Calculated properties

Y2Co4SiGeAs2 [Amm2] was studied in DFT-HSE06, where its computed band gap equals 0.0 eV.
Within WC, PtSrGe$_3$ [I4mm, No. 107] (+3.6% uniaxial deformation along [001]) is found to have a computed band gap of 0.0 eV. As measured, unstrained PtSrGe3 (BaNiSn3 type, I4mm) has a band gap of 0 eV (a metal, no gap).
Within revM11, AsSeCl [P3m1, No. 156] is found to have a computed band gap of 5.9 eV.
Within PET-MAD-S 1.6 (machine-learned potential), PdMoZr$_2$ [P4/mmm, No. 123] (remark: without LO-TO splitting) is found to have a highest zone-center phonon frequency of 208 cm⁻¹.
CrMoN [P4/nmm, No. 129] was studied in DFT-PBEsol, where its formation energy equals -0.4 eV per atom.
Within r2SCAN+SOC, ordered Pt$_3$Si$_{0.5}$Ge$_{1.5}$ [C2/m, No. 12] (+1.6% uniaxial deformation along [100]) is found to have a volume of 16 Å³ per atom.
Cu$_3$AsTe$_4$ [I$\bar{4}$2m, No. 121] (uniaxially strained by +2% along [100], zero transverse strain) was studied in DFT (LDA), where its density of states within about 0.2 eV of the Fermi level equals 0.467 states/eV per atom.
Within DFT-HSE06, Zn$_3$CdSTe$_3$ [R3m, No. 160] is found to have a formation energy of -0.6 eV per atom.
Cd$_2$Pb$_2$S$_3$Te [Pm, No. 6] (+1.5% uniaxial deformation along [010]) was studied in r2SCAN+SOC, where its volume equals 30 Å³ per atom.
Within PET-MAD-S 1.6 (machine-learned potential), TaNa$_2$CsS$_4$ [I$\bar{4}$2m, No. 121] is found to have an elastic constant C44 of 7.58 GPa, a Poisson's ratio (Hill average) of 0.318, a longitudinal speed of sound in a polycrystal of 3.270 km/s, a transverse speed of sound in a polycrystal of 1.688 km/s and an elastic Debye temperature of 182.0 K.
Within DFT-PBEsol, Sr$_2$SbBr [R$\bar{3}$m, No. 166] is found to have an elastic constant C13 of 16.84 GPa, an elastic constant C33 of 28.91 GPa, an elastic constant C44 of 16.11 GPa, a Poisson's ratio (Hill average) of 0.259, a longitudinal speed of sound in a polycrystal of 3.151 km/s and a transverse speed of sound in a polycrystal of 1.798 km/s.
Within vdW-DF2, Al$_2$CuRu [Cmmm, No. 65] (remark: doubtful: it includes the strain energy of another functional's geometry) is found to have a formation energy of -0.5 eV per atom.
Within optB88-vdW, InZn$_3$La [I4mm, No. 107] is found to have a formation energy of -0.3 eV per atom.
Within DD-r2SCANH, TlBa$_2$O$_3$Br [P4/nmm, No. 129] is found to have a computed band gap of 1.7 eV.
Within DFT-PBEsol, Mn$_3$Si$_4$ [I4/mmm, No. 139] is found to have a density of states within about 0.2 eV of the Fermi level of 0.625 states/eV per atom, a shear modulus (Hill average) of 109.0 GPa, a Young's modulus (Hill average) of 282.5 GPa, an elastic constant C11 of 376.7 GPa, an elastic constant C12 of 171.7 GPa and an elastic constant C13 of 139.7 GPa.
Within SevenNet-l3i5+D3(BJ) (machine-learned potential), Ca2ZnO2ClBr [I4mm] is found to have a volume of 17 Å³ per atom.
wurtzite BeSe (+3% (11$\bar{2}$0) biaxial strain) was studied in DFT-HSE06, where its computed smallest direct gap equals 4.631 eV. Experimentally, unstrained BeSe (zincblende, F-43m) has a smallest direct gap of 5.5 eV (direct gap at zone centre).
AlInSc$_2$N$_4$ [P4mm, No. 99] was studied in DFT-r2SCAN, where its volume equals 11 Å³ per atom.
Within DFT-PBEsol, Al$_3$CoY$_3$Si$_2$ [P$\bar{6}$2m, No. 189] is found to have a lowest optical phonon at the zone centre (negative if imaginary) of 139.7 cm⁻¹, a resistivity from phonons at 300 K (in the basal plane) of 35.20 μΩ cm, a resistivity from phonons at 300 K (along c) of 28.55 μΩ cm, an electron-phonon coupling constant λ of 0.206 and an electrons' mean free path at 300 K of 9.794 nm.
Within DFT-r2SCAN, SrZnSi2N4 [I-4] is found to have a volume of 12 Å³ per atom.
w-BN [P6$_3$mc, No. 186] was studied in non-SCC DFTB (tight binding), where its computed smallest direct gap equals 8.848 eV. Experiment gives BN (hexagonal layered, P63/mmc) a smallest direct gap of 6.36 eV (film, 300 K, photocurrent excitation spectroscopy).
In4As3P [Cm] was studied in GFN1-xTB (tight binding), where its volume equals 28 Å³ per atom.
Within DFT-r2SCAN, Sn$_4$Au$_3$ [C2/m, No. 12] is found to have a volume of 24 Å³ per atom.
Within BEEF-vdW, TaZrMo2P4 [Amm2] is found to have a density of states within about 0.2 eV of the Fermi level of 0.329 states/eV per atom.
Within DFT-PBEsol, SnCa$_2$SeS$_2$ [C2, No. 5] is found to have a bulk modulus of 58 GPa.
Within DFT-PBEsol, RhPdCaGe$_2$ [I$\bar{4}$m2, No. 119] is found to have a density of states within about 0.2 eV of the Fermi level of 0.553 states/eV per atom, a shear modulus (Hill average) of 42.24 GPa, a Young's modulus (Hill average) of 112.0 GPa, an elastic constant C11 of 151.0 GPa, an elastic constant C12 of 68.88 GPa and an elastic constant C13 of 92.44 GPa.
Within DFT-HSE06, ZrGeO$_4$ [Cmmm, No. 65] is found to have a computed band gap of 3.1 eV.
ordered Hf$_{0.5}$Ti$_{0.5}$Se$_2$ [P2/m, No. 10] (1 GPa) was studied in HSE06+D3(BJ), where its volume equals 22 Å³ per atom.
Within rev-vdW-DF2, Sc2AsSe [P4/mmm] is found to have a volume of 20 Å³ per atom.
Ru2C [Pnnm] (on the lattice of Co2C) was studied in HISS, where its computed band gap equals 0.0 eV.
KFePb2O6 [R3] was studied in DFT-HSE06 (remark: not the ground state; doubtful: it relaxed to a cell whose proportions differ from the given one's by over 8%), where its net magnetic moment equals 0.3 μB per atom.
Within HISS, WTi$_5$ [P4/mmm, No. 123] is found to have a computed band gap of 0.0 eV.